First-principles data

tetragonal CoNi2Si6 [I4/mmm, No. 139], pressure: 4.5 GPa by r2SCAN meta-GGA => DOS within ~0.2 eV of EF 0.121 states/eV per atom
cubic Nb6AlSb [Pm-3, No. 200] by DFT-LDA => DOS within ~0.2 eV of EF 1.310 states/eV per atom
monoclinic HfZrNi2Si4 [Pm, No. 6], (001) plane strained biaxially by -1.5% by DFT (PBE) => DOS within ~0.2 eV of EF 0.253 states/eV per atom
orthorhombic HfTa2Si6 [C222, No. 21], (010) plane strained biaxially by +1.6% by WC => DOS within ~0.2 eV of EF 0.226 states/eV per atom
tetragonal YInN2 [P4/mmm, No. 123] by DFT (PBEsol) (remark: doubtful) => DOS within ~0.2 eV of EF 0.031 states/eV per atom
tetragonal Fe2Co3Ni3 [P-4m2, No. 115] by DFT (PBE) => DOS within ~0.2 eV of EF 0.729 states/eV per atom, spin polarization near EF -53.57 %, maximum site-projected spin moment 2.716 Bohr magnetons
InGa4As2Sb3 [R3m], +1% biaxial strain in the (0001) plane by PBE+D3 => DOS within ~0.2 eV of EF 0.030 states/eV per atom
tetragonal cupric oxide [P42/mmc, No. 131] by DFT (PBEsol) => DOS within ~0.2 eV of EF 0.557 states/eV per atom, mean carrier speed at the Fermi energy 2.983 10⁵ m/s, modulus of rigidity (Hill average) 23.35 GPa, Young's modulus (Voigt–Reuss–Hill average) 66.87 GPa, C11 220.9 GPa, C12 87.99 GPa [experimental value: CuO (C2/c): shear modulus 47 GPa (polycrystal, measured elastic data extrapolated to full density), Young's modulus 125 GPa (polycrystal, measured elastic data extrapolated to full density)]
orthorhombic PtCo3Ge2Si2 [Amm2, No. 38] by DFT (PBE) => DOS within ~0.2 eV of EF 0.616 states/eV per atom, spin polarization near EF -46.03 %, maximum site-projected spin moment 0.505 Bohr magnetons
trigonal In2Al2N3Sb [P3m1, No. 156], pressure: 2 GPa by r²SCAN+D3(BJ) => DOS within ~0.2 eV of EF 0.127 states/eV per atom
trigonal CoPt2Ni [P3m1, No. 156], (0001) plane strained biaxially by -1.5% by DFT (PBEsol) => DOS within ~0.2 eV of EF 1.165 states/eV per atom, mean carrier speed at the Fermi energy 3.271 10⁵ m/s, spin polarization near EF -66.18 %, maximum site-projected spin moment 1.911 Bohr magnetons, strain energy 9.468 meV atom⁻¹, average in-plane stress (tensile positive) -8.105 GPa
orthorhombic Na4Au3 [Cmmm, No. 65], (001) plane strained biaxially by +1% by DFT (PBEsol) => DOS within ~0.2 eV of EF 0.265 states/eV per atom, strain energy 1.055 meV atom⁻¹, average in-plane stress (tensile positive) 0.870 GPa
TaP [P-6m2] by WC => DOS within ~0.2 eV of EF 0.148 states/eV per atom
cubic zirconium nitride [Fm-3m, No. 225], in the unit cell of TiN by DFT (PBEsol) => DOS within ~0.2 eV of EF 0.256 states/eV per atom, mean carrier speed at the Fermi energy 12.31 10⁵ m/s
fluorite-type purple plague by optB88-vdW => DOS within ~0.2 eV of EF 0.310 states/eV per atom, mean carrier speed at the Fermi energy 10.86 10⁵ m/s, modulus of rigidity (Hill average) 37.62 GPa, Young's modulus (Voigt–Reuss–Hill average) 100.7 GPa, C11 138.2 GPa, C12 86.13 GPa
inverse Heusler Fe2NiSi by DFT (PBE) => DOS within ~0.2 eV of EF 0.955 states/eV per atom, mean carrier speed at the Fermi energy 2.847 10⁵ m/s, spin polarization near EF -49.13 %, maximum site-projected spin moment 2.467 Bohr magnetons